{"compound": "SrPdZn2Ge", "space_group": "Imm2, #44", "method": "r2SCAN meta-GGA", "volume [Å^3/atom]": 19.9}
{"compound": "LaPd4In2Ga", "space_group": "R-3m, #166", "method": "r2SCAN meta-GGA", "volume [Å^3/atom]": 19.5}
{"compound": "TaFeIr2", "space_group": "P4/mmm, #123", "method": "r2SCAN meta-GGA", "volume [Å^3/atom]": 14.4}
{"compound": "MgRuCuGa", "space_group": "F-43m, #216", "method": "r2SCAN meta-GGA", "volume [Å^3/atom]": 13.8}
{"compound": "La4Ti3O8S4", "space_group": "C2, #5", "method": "r2SCAN meta-GGA", "volume [Å^3/atom]": 16.1}
{"compound": "YPt9Al2", "space_group": "P4/mmm, #123", "method": "r2SCAN meta-GGA", "volume [Å^3/atom]": 15.6}
{"compound": "Ca8Pt2Zn", "space_group": "Cm, #8", "method": "r2SCAN meta-GGA", "volume [Å^3/atom]": 30.7}
{"compound": "Cs4SrH6", "space_group": "R-3c", "method": "r2SCAN+rVV10", "volume [Å^3/atom]": 27.3}
{"compound": "KTl2RhCl6", "space_group": "P21/c, #14", "method": "r2SCAN+rVV10", "volume [Å^3/atom]": 27.1}
{"compound": "ErYNCl3", "space_group": "C2/m", "method": "r2SCAN+rVV10", "volume [Å^3/atom]": 21.9}
{"compound": "V3Pd", "space_group": "Cmmm", "lab value": "V3Pd (Pm-3n): volume 13.96 Å³/atom (diffraction)", "method": "r2SCAN meta-GGA", "volume [Å^3/atom]": 13.8}
{"compound": "MgV4O8F4", "space_group": "P1, #1", "method": "r2SCAN+U", "volume [Å^3/atom]": 12.4}
{"compound": "CrPd2Si3", "space_group": "Pmc21, #26", "method": "r2SCAN meta-GGA", "volume [Å^3/atom]": 13.7}
{"compound": "SrCa2Ga2Si2", "space_group": "Immm, #71", "method": "r2SCAN meta-GGA", "volume [Å^3/atom]": 24.6}
{"compound": "SrInGa3", "space_group": "Cmcm, #63", "method": "r2SCAN meta-GGA", "volume [Å^3/atom]": 23.7}
{"compound": "Y3Mg3PdCuAu", "space_group": "P-6", "method": "r2SCAN meta-GGA", "volume [Å^3/atom]": 21.9}
{"compound": "La2NiPt6Ge", "space_group": "C2/m, #12", "method": "r2SCAN meta-GGA", "volume [Å^3/atom]": 19.9}
{"compound": "Sc2Ir3Al9", "space_group": "Cmcm, #63", "method": "r2SCAN meta-GGA", "volume [Å^3/atom]": 15.9}
{"compound": "WPdPt6", "space_group": "P4/mmm, #123", "method": "r2SCAN meta-GGA", "volume [Å^3/atom]": 15.2}
{"compound": "Cs2LiCeAt6", "space_group": "Fm-3m", "method": "r2SCAN+rVV10", "volume [Å^3/atom]": 47.2}
{"compound": "Pd5AuIn4", "space_group": "P4/mmm, #123", "method": "r2SCAN meta-GGA", "volume [Å^3/atom]": 17.2}
{"compound": "La5IrAg2", "space_group": "Pbam", "method": "r2SCAN meta-GGA", "volume [Å^3/atom]": 30.3}
{"compound": "Ti5NbGa3", "space_group": "P63/mcm, #193", "method": "r2SCAN meta-GGA", "volume [Å^3/atom]": 16.1}
{"compound": "Sc2Pt2SbAs", "space_group": "Pm, #6", "method": "r2SCAN meta-GGA", "volume [Å^3/atom]": 20.3}